Simulation summary

Within r²SCAN, orthorhombic RePd$_5$ [Cmmm, #65] (+1.2% biaxial strain in the (001) plane) is found to have an average volume per atom of 14.9 Å³ per atom.

monoclinic C$_4$H$_8$CuN$_2$O$_4$ [P2$_1$/c, #14] (at 4 GPa) was studied in rVV10, where its average volume per atom equals 7.3 Å³ per atom. Experimentally, C4H8CuN2O4 (P21/c) at ambient pressure has a volume of 8.43 Å³/atom (298 K, diffraction).

Within MACE-MPA-0 (machine-learned potential), Pb3Cd2S5 [R-3m] is found to have an average volume per atom of 24.3 Å³ per atom.

tetragonal Au$_5$Al [P4/mmm, #123] (+0.8% biaxial strain in the (001) plane) was studied in MS0, where its average volume per atom equals 16.6 Å³ per atom.

Within r²SCAN, orthorhombic Li$_2$SiTe$_3$ [Imm2, #44] is found to have a reciprocal of the direction-averaged inverse hole effective mass of 0.720 m_0.

trigonal VPt$_4$S$_3$Se$_7$ [P3m1, #156] was studied in M06-SX, where its max. atomic spin moment m$_s$ equals 1.508 μ_B.

Within GGA-PBEsol, NaBCl4 [Cmcm] (remark: without LO-TO splitting) is found to have a maximum zone-center phonon frequency (no LO-TO splitting) of 687 cm^-1.

Within GGA-PBEsol, hexagonal TaAg$_5$ [P$\bar{6}$2m, #189] is found to have an average volume per atom of 16.6 Å³ per atom.

Within RPA@r2SCAN, tetragonal Mo$_3$Cr$_5$ [P4/mmm, #123] is found to have a ΔE$_f$ of 0.07 eV atom⁻¹.

tetragonal ordered NiS$_{0.5}$Se$_{0.5}$ [I$\bar{4}$m2, #119] was studied in HSE06 (remark: doubtful), where its calculated bandgap energy equals 0.83 eV.

Ca2Pt2Hg [Immm] was studied in GGA-PBEsol, where its ΔE$_f$ equals -0.80 eV atom⁻¹.

Within MACE-MPA-0 (machine-learned potential), Lu2C2N4O [C2/c] is found to have an average volume per atom of 11.8 Å³ per atom.